Simulation summary

Within PET-OMat-S (machine-learned potential), NaNbO$_{2}$S [P4/mmm] is found to have an elastic stiffness constant C$_{44}$ of 41.82 GPa, a ν$_{H}$ of 0.259, a v$_{L}$ (polycrystal) of 7.798 km s⁻¹, an isotropic aggregate V$_{S}$ of 4.450 km s⁻¹ and a Debye characteristic temperature from elastic data of 585.5 K.

Within PET-OMat-S+D3(BJ) (machine-learned potential), anti-K2NiF4-type As$_{2}$Ba$_{4}$O is found to have a modulus of rigidity (Hill average) of 23.78 GPa, a Hill Young's modulus E$_{H}$ of 59.89 GPa, an elastic stiffness constant C$_{11}$ of 88.28 GPa, an elastic stiffness constant C$_{12}$ of 18.72 GPa, an elastic stiffness constant C$_{13}$ of 21.50 GPa and an elastic stiffness constant C$_{33}$ of 73.96 GPa.

θ-TaN [P-6m2] (-2% biaxial strain in the (0001) plane) was studied in MACE-MPA-0 (machine-learned potential), where its cell volume per atom equals 10.6 Å³/atom. As measured, unstrained TaN (P-6m2) has a volume of 10.78 Å³/atom (diffraction).

the manganese gallium aluminum germanide Mn$_{2}$GaAlGe$_{2}$ [P4mm] (-2.4% biaxial strain in the (110) plane) was studied in DFT (LDA), where its DOS at the Fermi level equals 0.812 states/eV per atom, its near-E$_{F}$ spin polarization equals -68.65 % and its maximum spin magnetic moment on a single atom equals 1.458 μB.

Within DFT (PBEsol), RuNiGaAl intermetallic [P4mm] (-3% biaxial strain in the (001) plane) is found to have a cell volume per atom of 12.2 Å³/atom.

Within DFT (PBE), NbFe3 [Fm-3m] is found to have a formation enthalpy of -0.07 eV atom⁻¹.

HfO6RuSn2 [P4/mmm] (pressure: 16 GPa) was studied in DFT (PBEsol), where its average DOS within approximately ±0.2 eV of the Fermi level equals 0.371 states/eV per atom, its near-E$_{F}$ spin polarization equals 10.62 % and its maximum spin magnetic moment on a single atom equals 0.517 μB.

MgCoO2 [P3m1] was studied in PET-OMat-S (machine-learned potential) (remark: not the ground state), where its lowest optical-branch frequency at the BZ center (negative for an imaginary mode) equals 127.4 cm-1.

A two-dimensional (2D) nanosheet of molybdenum oxide MoO$_{3}$ (+1% biaxial strain in its plane) was studied in DFT (PBEsol), where its ionization energy equals 8.55 eV.

Within DFT (PBEsol), Fe$_{4}$Co$_{3}$Ni intermetallic [Cmmm] (-1.5% uniaxial strain along [010]) is found to have a net spin moment of 2.14 μB per atom.

Within DFT (PBEsol), chalcopyrite InLiS$_{2}$ is found to have a conduction-band effective mass of 0.29 m₀.

NdPr$_{4}$Ni$_{2}$Zn$_{3}$ intermetallic [P4/mmm] was studied in DFT (PBE), where its formation enthalpy equals -0.26 eV atom⁻¹.